DFT results

MACE-MPA-0 (machine-learned potential) predicts that CsCl-type RbF has a shear modulus (Hill average) of 12.04 GPa, a Young's modulus (Hill average) of 32.50 GPa, an energy relative to the rocksalt structure of 98.35 meV/atom and a Poisson's ratio (Hill average) of 0.349. In experiments on RbF (Fm-3m), the shear modulus is 12.7 GPa (single crystal, Voigt-Reuss-Hill average of single-crystal constants) and the Poisson's ratio is 0.276 (298.15 K). In experiments on RbF (NaCl structure, Fm-3m), the Young's modulus is 33.35 GPa (polycrystal, 298 K, Voigt-Reuss-Hill average of single-crystal constants, from single-crystal elastic constants).

DFT (LDA) gives ordered In₀.₅Ga₀.₅Sb (No. 156) (remark: doubtful) an elastic constant C44 of 21.66 GPa, a Poisson's ratio (Hill average) of 0.273, a Vickers hardness (empirical estimate) of 4.011 GPa, a longitudinal speed of sound in a polycrystal of 3.839 km/s, a transverse speed of sound in a polycrystal of 2.144 km/s and an elastic Debye temperature of 226.8 K.

PBE+U gives Gd3PbVO8 (Cmcm) a volume of 15 Å³ per atom.

DFT-PBEsol gives cubic perovskite RbMnF3 (Pm-3m) (on the lattice of RbVF3) a mean distance to the nearest neighbour of 2.239 Å and a mean distance from the Mn site to its 6 nearest neighbours of 2.068 Å.